At the DFT (PBEsol) level, Fe1 Mn1 Ni1 Pt1 [Pmmm] (biaxial ε∥ = +2%, (001) plane) shows a lattice constant a of 3.712 Å, a lattice constant b of 3.735 Å, a lattice constant c of 3.604 Å, a density of 12.12 g/cm³, a mean distance to the nearest neighbour of 2.587 Å and a shortest distance from Ni to its first shell of neighbours of 2.587 Å.

At the RPBE+D3 level, Au2 Cd2 O5 [P-3m1] shows a density of states within about 0.2 eV of the Fermi level of 0.569 states/eV per atom.

At the r2SCAN meta-GGA level, zinc tin nitride [P3m1] shows a volume of 13.6 Å³/atom.

According to GFN1-xTB (tight binding), α-Sn [Fd-3m] has a volume of 34.4 Å³/atom. Experimentally, Sn (Fd-3m) has a volume of 34.19 Å³/atom (diffraction).